- LiYSe2 (space group R-3m): WC calculated energy gap 1.34 eV
- berndtite (SnS2) (space group P-3m1), P = 3 GPa: HSE06@PBE calculated energy gap 1.69 eV [expt.: SnS2 (P-3m1) at ambient pressure: band gap 2.28 eV (single crystal, XPS and inverse photoemission)]